{"compound": "Pd5InAs", "space_group": "P4/mmm", "method": "PET-MAD-S 1.6 (machine-learned potential)", "average volume per atom [A^3/atom]": 16.1}
{"compound": "CaTiO₃", "space_group": "Amm2, orthorhombic", "method": "HSE06+D3(BJ)-ATM", "calculated Eg^dir [eV]": 4.452, "observed": "CaTiO3 (orthorhombic perovskite, Pnma): smallest direct gap 3.5 eV (Gamma-Gamma, approximate)"}
{"compound": "Cs₂Sn₂Cl₃Br₃", "space_group": "P4mm, tetragonal", "system": "under uniaxial strain of +1.6% in the [100] direction", "method": "HSE06@PBE", "calculated Eg^dir [eV]": 1.105, "observed": "unstrained CsSnCl1.5Br1.5 (alloy, Pm-3m): band gap 2.26 eV (diffuse reflectance)"}
{"compound": "Ag₆GaSb", "space_group": "Pmm2, orthorhombic", "system": "under uniaxial strain of -2.25% in the [100] direction", "method": "SevenNet-l3i5 (machine-learned potential)", "average volume per atom [A^3/atom]": 18.9}
{"compound": "Mg₃Au", "space_group": "P6₃/mmc, hexagonal", "system": "(0001) biaxial strain, ε = +0.8%", "method": "SevenNet-l3i5 (machine-learned potential)", "strain energy per atom [meV/atom]": 0.910, "average in-plane stress (σxx + σyy)/2 (tensile > 0) [GPa]": 0.872}
{"compound": "KNaH₂", "space_group": "P4/mmm, tetragonal", "system": "+1.5% shear, axes [110] and [001]", "method": "RPBE+D3", "remark": "without LO-TO splitting", "top zone-centre optical mode [1/cm]": 760}
{"compound": "rock-salt MgS", "space_group": "Fm-3m, cubic", "system": "(001) biaxial strain, ε = -2%", "method": "DFT-PBEsol", "ρ [g/cm3]": 2.774, "average nearest-neighbor distance [angstrom]": 2.538, "shortest S nearest-neighbour distance [angstrom]": 2.538, "longest center-to-vertex distance in the S coordination polyhedron [angstrom]": 2.619, "strain perpendicular to the (001) plane [%]": 1.104, "observed": "unstrained MgS (cubic, Fm-3m): density 2.68 g/cm³ (298 K)"}
{"compound": "Li2Co3NbO8", "space_group": "P63mc", "method": "DFT-PBE", "remark": "doubtful", "calculated E_gap [eV]": 0.78}